1. Sn<sub>2</sub>Te<sub>3</sub> (R-3m, No. 166), 2D slab, thickness 1 layer: DFT (LDA) (remark: doubtful) cleaving energy 0.29 J/m^2
2. Cs<sub>2</sub>LiCrBr<sub>6</sub> (P-3m1, No. 164): DFT-r2SCAN (remark: doubtful) conduction-band effective mass 1.87 m0
3. Hg<sub>6</sub>SSe<sub>2</sub>Te<sub>3</sub> (P1, No. 1), neutral Vac<sub>Te</sub> (site 1 of 3), 36-atom cell, μ<sub>i</sub> = μ<sub>i</sub>(pure element): DFT (LDA) (remark: doubtful: it includes the strain energy of another functional's geometry) E<sub>f</sub> 1.84 eV
4. B1 PbSe, Pd<sub>Pb</sub>, site fraction 1/16: DFT-PBEsol (remark: doubtful) substitution energy E<sub>sub</sub> 1.81 eV
5. BaZnInGa<sub>2</sub> (Imm2, No. 44), (010) slab, t<sub>film</sub> = 11.3 Å: r²SCAN+SOC surface energy per unit area 0.74 J/m^2
6. ReB2-type RuB<sub>2</sub>, (10-10) slab, t<sub>film</sub> = 7.5 Å: DFT (LDA) (remark: doubtful) density of states within about 0.2 eV of the Fermi energy 0.310 states/eV per atom
7. ordered Ta<sub>0.6</sub>Nb<sub>0.4</sub>C (Immm, No. 71), (010) slab, t<sub>film</sub> = 6.7 Å: DFT-PBEsol (remark: doubtful) density of states within about 0.2 eV of the Fermi energy 0.317 states/eV per atom
8. Ir<sub>2</sub>AuZn<sub>3</sub> (P4/mmm, No. 123): DFT-r2SCAN lattice parameter a 3.093 Å, unit-cell edge length c 8.882 Å, mass density 15.20 g cm⁻³, average nearest-neighbor distance ⟨d<sub>NN</sub>⟩ 2.608 Å, shortest nearest-neighbor distance 2.574 Å
9. MoO<sub>3</sub>-II (P2<sub>1</sub>/m, No. 11), Cd<sub>Mo</sub>, site fraction 1/8: DFT-HSE06 (remark: doubtful) calculated largest gap near E<sub>F</sub> 1.926 eV; vs expt.: undoped MoO3 (orthorhombic alpha-MoO3, Pnma): band gap 3.2 eV
10. Pd<sub>5</sub>Au<sub>2</sub>Te (I4/mmm, No. 139): DFT-r2SCAN cell volume per atom 16.4 Å^3/atom
11. Ti<sub>3</sub>SiO<sub>8</sub> (Pm, No. 6), neutral Vac<sub>O</sub> (site 5 of 8), 24 atoms per supercell: SCAN0 calculated largest gap near E<sub>F</sub> 2.903 eV, calculated highest occupied to lowest unoccupied eigenvalue gap 2.492 eV
12. ordered CdSn<sub>0.5</sub>Ge<sub>0.5</sub>As<sub>2</sub> (I-4, No. 82), neutral Vac<sub>Cd</sub> (site 1 of 2), 32-atom cell, μ<sub>i</sub> = μ<sub>i</sub>(pure element): DFT-PBEsol (remark: doubtful) E<sub>f</sub> 1.94 eV
13. AgHS (C2/m), neutral Ag vacancy, 24-atom cell: DFT-r2SCAN mean outward relaxation of the nearest neighbours around the defect -0.067 Å, largest displacement of a host atom 1.400 Å
14. Al2GaP2As (Imm2), (010) surface, 5.9 Å film: rev-vdW-DF2 electron affinity χ 5.20 eV
15. ordered Ba<sub>0.25</sub>Sr<sub>0.5</sub>Ca<sub>0.25</sub>Se (P2/m, No. 10), Te<sub>Se</sub> (next to 2 Ba, 1 Ca and 3 Sr), site fraction 1/16: DFT-PBEsol calculated largest gap near E<sub>F</sub> 1.822 eV, calculated highest occupied to lowest unoccupied eigenvalue gap 1.822 eV
16. ordered Ga<sub>0.75</sub>Al<sub>0.25</sub>Se<sub>0.5</sub>S<sub>0.5</sub> (P3m1, No. 156), neutral Vac<sub>Al</sub>, 32-atom cell, μ<sub>i</sub> = μ<sub>i</sub>(pure element): DFT (LDA) (remark: doubtful: it includes the strain energy of another functional's geometry) E<sub>f</sub> 3.35 eV